DFT results

2H-gallium(III) phosphide by DFT-HSE06 => calculated minimum vertical band gap 2.220 eV [measured: GaP (P63mc): band gap = 2.19 eV (nanostructure, film, 10 K, photoluminescence excitation)]
B2PN, sheet, -1.5% biaxial strain in its plane by DFT-PBEsol => average nearest-neighbour interatomic distance 1.538 Å, thickness between the outermost atoms 0.000 Å, smallest first-neighbour distance of boron 1.437 Å, maximum first-shell B–neighbour separation r_max 1.522 Å
HfZrWSe₆ in P3m1, #156 by rev-vdW-DF2 => density ρ 7.381 g cm⁻³, average nearest-neighbour interatomic distance 2.640 Å, unit-cell parameter a 3.621 Å, unit-cell edge length c 18.37 Å, mean distance between the tungsten site and the 6 closest atoms 2.599 Å
TaNbO₄ in P2₁/c, #14 by DFT-PBE => formation energy -2.37 eV per atom
NaCl-type hafnium monocarbide, +1.12% shear strain between [001] and [110] by DFT-PBE => near-Fermi-level density of states (DOS, window half-width ≈ 0.2 eV) 0.141 states/eV per atom
PbSrHfSnO₆ in Pmmm, #47 by DFT-r2SCAN => formation energy -2.60 eV per atom
PbO (lead monoxide), ultrathin sheet, -1.2% uniaxial strain in its plane, at right angles to a shortest lattice vector by HSE03 => ionisation energy 5.33 eV
Sn₃Si₇ in R3m, #160, +3% uniaxial strain along [11-20] by PET-OMAD-S (machine-learned potential) => mean atomic volume 24.3 Å^3/atom
AgNO₃ (silver(I) nitrate) in R3m, #160 by GW (G₀W₀@PBE) => calculated Eg 4.35 eV
Ti4S5TeSe2 in Cm by DFT (LDA) (remark: doubtful: it includes the strain energy of another functional's geometry) => formation energy -1.23 eV per atom
Hf₂ZrNb₂N₅ in R-3m, #166, -2% biaxial strain in the (0001) plane by DFT-PBE (remark: doubtful) => energy relative to the unstrained structure 13.96 meV atom⁻¹
SnGeO₄ in I4₁md, #109, +3% biaxial strain in the (001) plane by DFT-PBEsol => lowest optical-branch frequency at the BZ center (negative for an imaginary mode) 73.53 cm⁻¹
Sr₂ZrTiO₆ in P4/mmm, #123 by rigid-ion Morse (force field) => elastic stiffness c44 90.79 GPa
GeSc₂Se₂Te₂ in P1, #1 by AM05 (remark: doubtful: it includes the strain energy of another functional's geometry) => relative energy E_rel (reference: Imm2 ordering) 29.11 meV atom⁻¹
8H-zinc(II) sulfide, at 8 GPa by DFT (LDA) => mean atomic volume 17.5 Å^3/atom [measured: ZnS (8-layer polytype, P63mc) at ambient pressure: volume = 19.71 Å³/atom (diffraction)]
Ti₄NbN₅ in C2/m, #12, +2% uniaxial strain along [100], other dimensions held by PET-OMAD-S (machine-learned potential) => energy relative to the unstrained structure 4.850 meV atom⁻¹, uniaxial stress σ (positive in tension) 7.929 GPa